Simulation summary

Ru2Ga3 (P63/mmc); DFT (PBE); density of electronic states g(E) within roughly 0.2 eV on either side of the Fermi level: 0.531 states/eV per atom
ZrBrCl (P4/nmm); TPSS; density of electronic states g(E) within roughly 0.2 eV on either side of the Fermi level: 1.583 states/eV per atom
FeIrNi2 (Fm-3m); r2SCAN meta-GGA (remark: doubtful); density of electronic states g(E) within roughly 0.2 eV on either side of the Fermi level: 1.314 states/eV per atom; mean Fermi velocity ⟨v_F⟩: 3.287 10⁵ m/s
ordered Sn0.4Ge0.6 (R-3m), (0001)-plane biaxial strain: +1.6%, cell clamped out of plane; DFT (PBE); density of electronic states g(E) within roughly 0.2 eV on either side of the Fermi level: 0.084 states/eV per atom; strain energy E_s: 4.917 meV per atom; direction-averaged in-plane stress σ_ip (positive for tension): 1.768 GPa
HfW2N3 (P-3m1); DFT-LDA; density of electronic states g(E) within roughly 0.2 eV on either side of the Fermi level: 0.420 states/eV per atom
B2NSb (P-3m1); DFT (PBEsol); density of electronic states g(E) within roughly 0.2 eV on either side of the Fermi level: 0.210 states/eV per atom
NbSSe, two-dimensional (2D) nanosheet, under an in-plane biaxial strain of +1.5%; DFT (PBE); density of electronic states g(E) within roughly 0.2 eV on either side of the Fermi level: 0.973 states/eV per atom; strain energy E_s: 5.488 meV per atom; mean in-plane 2D stress (positive = tensile): 1.867 N/m
ordered Sr0.5Ca0.5CuO2 (P4/mmm), (001)-plane biaxial strain: +1%, cell clamped out of plane; DFT (PBE); density of electronic states g(E) within roughly 0.2 eV on either side of the Fermi level: 0.193 states/eV per atom; strain energy E_s: 3.132 meV per atom; direction-averaged in-plane stress σ_ip (positive for tension): 3.644 GPa
NbWS3Te (P3m1), (0001) plane strained biaxially by -1%; DFT-LDA; density of electronic states g(E) within roughly 0.2 eV on either side of the Fermi level: 0.578 states/eV per atom
AgCu4Al5 (C2/m), uniaxial strain ∥ [010]: +2.4%; DFT (PBEsol); density of electronic states g(E) within roughly 0.2 eV on either side of the Fermi level: 0.214 states/eV per atom
PbSi (Fm-3m); r2SCAN meta-GGA; density of electronic states g(E) within roughly 0.2 eV on either side of the Fermi level: 0.563 states/eV per atom; mean Fermi velocity ⟨v_F⟩: 13.56 10⁵ m/s
CdAs (P63/mmc); LAK; density of electronic states g(E) within roughly 0.2 eV on either side of the Fermi level: 0.601 states/eV per atom; mean Fermi velocity ⟨v_F⟩: 6.356 10⁵ m/s
In3N2As (Imm2); PBE+D4; density of electronic states g(E) within roughly 0.2 eV on either side of the Fermi level: 0.095 states/eV per atom
LiLaPbP2 (Pmmm), (001) plane strained biaxially by -0.75%; vdW-DF-cx; density of electronic states g(E) within roughly 0.2 eV on either side of the Fermi level: 0.287 states/eV per atom; direction-averaged in-plane stress σ_ip (positive for tension): -1.174 GPa
Pb3CGe2 (I-4m2); optB88-vdW; density of electronic states g(E) within roughly 0.2 eV on either side of the Fermi level: 0.344 states/eV per atom
platinum diphosphide (P-3m1); PBE+D3(BJ); density of electronic states g(E) within roughly 0.2 eV on either side of the Fermi level: 0.349 states/eV per atom
B20 manganese monosilicide; AM05; density of electronic states g(E) within roughly 0.2 eV on either side of the Fermi level: 0.702 states/eV per atom; spin polarisation in the vicinity of the Fermi level: -39.91 %; maximum atom-resolved spin moment: 0.995 μB [experimental value: ordered moment = 0.4 μB (B20, for Mn, approximate, low-temperature helical phase)]
HfNb3N4 (Pmm2), (010) plane strained biaxially by -1.5%; DFT-LDA; density of electronic states g(E) within roughly 0.2 eV on either side of the Fermi level: 0.360 states/eV per atom
NaGaSeTe (P4mm); r2SCAN meta-GGA (remark: doubtful); density of electronic states g(E) within roughly 0.2 eV on either side of the Fermi level: 0.351 states/eV per atom
TaNbMoP3 (P3m1); r2SCAN meta-GGA; density of electronic states g(E) within roughly 0.2 eV on either side of the Fermi level: 0.365 states/eV per atom
YMo4N5 (P4/mmm); DFT-LDA; density of electronic states g(E) within roughly 0.2 eV on either side of the Fermi level: 0.719 states/eV per atom
half-Heusler MnCoSb (F-43m); DFT (PBEsol); density of electronic states g(E) within roughly 0.2 eV on either side of the Fermi level: 0.582 states/eV per atom; mean Fermi velocity ⟨v_F⟩: 3.285 10⁵ m/s; spin polarisation in the vicinity of the Fermi level: 91.04 %; maximum atom-resolved spin moment: 3.100 μB
ZrTiSi2 (Pmc21), +2.4% biaxial strain in the (001) plane; PBEsol+SOC; density of electronic states g(E) within roughly 0.2 eV on either side of the Fermi level: 0.305 states/eV per atom
ordered In0.75Al0.25P0.75Sb0.25 (Amm2); DFT (PBE); density of electronic states g(E) within roughly 0.2 eV on either side of the Fermi level: 0.429 states/eV per atom
EuZnAlP2 (P21/m); DFT (PBE) (remark: doubtful); density of electronic states g(E) within roughly 0.2 eV on either side of the Fermi level: 0.313 states/eV per atom; spin polarisation in the vicinity of the Fermi level: 18.34 %
Zr2Al (I4/mcm), +1% biaxial strain in the (001) plane; MS2; density of electronic states g(E) within roughly 0.2 eV on either side of the Fermi level: 1.109 states/eV per atom
EuLi2Ag3 (Cmmm); LDA (VWN) (remark: doubtful); density of electronic states g(E) within roughly 0.2 eV on either side of the Fermi level: 0.816 states/eV per atom; spin polarisation in the vicinity of the Fermi level: 50.86 %
YVO3 (Imma), uniaxial strain ∥ [010]: +2%; DFT (PBEsol); density of electronic states g(E) within roughly 0.2 eV on either side of the Fermi level: 0.515 states/eV per atom; spin polarisation in the vicinity of the Fermi level: 99.13 %; maximum atom-resolved spin moment: 1.768 μB; strain energy E_s: 2.398 meV per atom; applied uniaxial stress (σ > 0 for tension): 3.744 GPa [experimental value: unstrained YVO3 (low-temperature perovskite phase (below 75 K), Pnma): ordered moment = 1.72 μB (single crystal, for V, neutron diffraction magnetic refinement)]
fcc nickel; DFT (PBEsol); density of electronic states g(E) within roughly 0.2 eV on either side of the Fermi level: 1.616 states/eV per atom; mean Fermi velocity ⟨v_F⟩: 2.942 10⁵ m/s; spin polarisation in the vicinity of the Fermi level: -79.19 %; Hill-averaged shear modulus G_H: 110.7 GPa; Young's modulus (Voigt–Reuss–Hill average): 286.5 GPa; C11: 323.4 GPa [experimental value: shear modulus = 78.5 GPa (mean of published measurements), Young's modulus = 205 GPa (fcc, polycrystal), C11 = 251 GPa (fcc, single crystal)]
Zr2TiPtSi4 (Pm), (001)-plane biaxial strain: -3%, cell clamped out of plane; optB88-vdW (remark: doubtful: the average over energy may be far from the value at the Fermi level itself, and can even change the other way); density of electronic states g(E) within roughly 0.2 eV on either side of the Fermi level: 0.442 states/eV per atom
NbRu (P4/mmm); rSCAN; density of electronic states g(E) within roughly 0.2 eV on either side of the Fermi level: 1.117 states/eV per atom; mean Fermi velocity ⟨v_F⟩: 4.808 10⁵ m/s
NiSnAs2 (R3m), +2% [11-20] uniaxial strain, lateral dimensions fixed; DFT (PBE); density of electronic states g(E) within roughly 0.2 eV on either side of the Fermi level: 0.653 states/eV per atom; mean Fermi velocity ⟨v_F⟩: 4.980 10⁵ m/s; strain energy E_s: 2.599 meV per atom; applied uniaxial stress (σ > 0 for tension): 1.731 GPa